DFT results

Ca5S4Se (I4/mmm) by GGA-PBEsol (remark: without LO-TO splitting) => highest-frequency Γ mode without LO–TO splitting 304 cm⁻¹
L10 VIr (P4/mmm) by GGA-PBEsol (remark: without LO-TO splitting) => highest-frequency Γ mode without LO–TO splitting 247 cm⁻¹
F4 Tl2 Zn1 (I4/mmm) by GGA-PBEsol (remark: without LO-TO splitting) => highest-frequency Γ mode without LO–TO splitting 384 cm⁻¹
Ag2 Au1 Sc1 (I4/mmm) by PET-OMat-S (machine-learned potential) (remark: without LO-TO splitting) => highest-frequency Γ mode without LO–TO splitting 200 cm⁻¹
La1 O3 Y1 (P-3m1), under 7.5 GPa pressure by GGA-PBEsol (remark: without LO-TO splitting) => highest-frequency Γ mode without LO–TO splitting 568 cm⁻¹
Cu3 Pt1 (R-3m) by GGA-PBEsol (remark: without LO-TO splitting) => highest-frequency Γ mode without LO–TO splitting 259 cm⁻¹
1T-TiS2 (P-3m1), -1% uniaxial strain along [11-20] by rVV10 (remark: without LO-TO splitting) => highest-frequency Γ mode without LO–TO splitting 352 cm⁻¹
Ca3 S4 Sb2 Te2 (R-3m), -1.5% (0001) biaxial strain by r2SCAN+D3(BJ) (remark: without LO-TO splitting) => highest-frequency Γ mode without LO–TO splitting 329 cm⁻¹
Ge1 S1 Se1 (I212121) by DFT-LDA (remark: doubtful: it relaxed to a cell whose proportions differ from the given one's by over 8%; without LO-TO splitting) => highest-frequency Γ mode without LO–TO splitting 388 cm⁻¹
Ca3 Mg1 O1 (Pm-3m) by AM05 (remark: without LO-TO splitting) => highest-frequency Γ mode without LO–TO splitting 258 cm⁻¹
Al1 Cu1 (P6/mmm), uniaxially strained by +1.2% along [1-100] by HSE (remark: doubtful: differences from other cells or methods may come from unequal k-meshes, smearings or other settings; without LO-TO splitting) => highest-frequency Γ mode without LO–TO splitting 344 cm⁻¹
sphalerite (ZnS), uniaxially strained by -1% along [001] by GGA-PBEsol (remark: without LO-TO splitting) => highest-frequency Γ mode without LO–TO splitting 282 cm⁻¹; vs measured: unstrained ZnS (F-43m): highest zone-centre phonon = 276.9 cm⁻¹ (inelastic neutron scattering at room temperature)
Gd2 O2 S1 (P-3m1), in the unit cell of Er2O2S by SevenNet-0 (machine-learned potential) (remark: without LO-TO splitting) => highest-frequency Γ mode without LO–TO splitting 436 cm⁻¹
As1 Bi2 S1 (R-3m) by r²SCAN (remark: without LO-TO splitting) => highest-frequency Γ mode without LO–TO splitting 167 cm⁻¹
Hg1 S4 Te1 Zn4 (R3m) by r²SCAN (remark: without LO-TO splitting) => highest-frequency Γ mode without LO–TO splitting 335 cm⁻¹
Pb3 Se4 Zn1 (Amm2) by PET-OMat-S (machine-learned potential) (remark: without LO-TO splitting) => highest-frequency Γ mode without LO–TO splitting 160 cm⁻¹
In2 Mg1 (C2/c) by GGA-PBEsol (remark: without LO-TO splitting) => highest-frequency Γ mode without LO–TO splitting 183 cm⁻¹
F1 Mg6 N1 Pb1 Sn1 (F-43m) by GGA-PBEsol (remark: without LO-TO splitting) => highest-frequency Γ mode without LO–TO splitting 481 cm⁻¹
Al1 Cl6 Mg1 Tl1 (P312) by PET-OMat-S (machine-learned potential) (remark: without LO-TO splitting) => highest-frequency Γ mode without LO–TO splitting 364 cm⁻¹
KAg2BiCl6 (R-3) by r²SCAN (remark: without LO-TO splitting) => highest-frequency Γ mode without LO–TO splitting 246 cm⁻¹
Li3 S3 Sc2 Te3 Y1 (P31m), +1.6% (10-10) biaxial strain by GGA-PBEsol (remark: without LO-TO splitting) => highest-frequency Γ mode without LO–TO splitting 362 cm⁻¹
Ag1 Lu2 Pd1 (P4/mmm) by BEEF-vdW (remark: without LO-TO splitting) => highest-frequency Γ mode without LO–TO splitting 116 cm⁻¹
B4P3N (Imm2), +3% biaxial strain in the (010) plane, other dimensions held by r2SCAN+rVV10 (remark: without LO-TO splitting) => highest-frequency Γ mode without LO–TO splitting 1030 cm⁻¹
Ge3 Se1 Te2 (P3m1) by r²SCAN (remark: without LO-TO splitting) => highest-frequency Γ mode without LO–TO splitting 194 cm⁻¹